Computed values

formula & space group & system & method & result & observed \\
\hline
molybdic anhydride-II & - & [100]–[010] shear strain: +4.5% & HSE06 & calculated smallest direct gap 4.121 eV; optical transition energy (median) 7.115 eV & MoO3 (orthorhombic alpha-MoO3, Pnma): smallest direct gap = 3.2 eV (nanostructure, diffuse reflectance spectroscopy) \\
Cs2HfF6 & Fm-3m & - & PBEsol & calculated smallest direct gap 7.361 eV & - \\
rhombohedral Hf$_{3}$SnO$_{8}$ & R$\bar{3}$m & - & AM05 & calculated smallest direct gap 3.042 eV & - \\
monoclinic potassium cyanide (KCN) & Cc & P = 0.5 GPa & DD-PBE0 & calculated smallest direct gap 10.17 eV; optical transition energy (median) 15.13 eV & - \\
orthorhombic ScCuO$_{3}$ & Pbcm & at the lattice parameters of YCuO$_{3}$ & HSE06 & calculated smallest direct gap 2.462 eV; optical transition energy (median) 4.697 eV & - \\
orthorhombic Zn$_{6}$Hg$_{2}$S$_{6}$TeSe & Imm2 & +0.8% biaxial strain parallel to (001) & PBEsol & calculated smallest direct gap 0.613 eV & - \\
PbZrSi2O7 & C2 & on the lattice of CaZrSi2O7 & HSE06 & calculated smallest direct gap 5.001 eV & - \\
monoclinic C$_{2}$Cl$_{3}$N & P2$_{1}$/c & P = 1.5 GPa & evGW0@PBEsol & calculated smallest direct gap 7.644 eV & - \\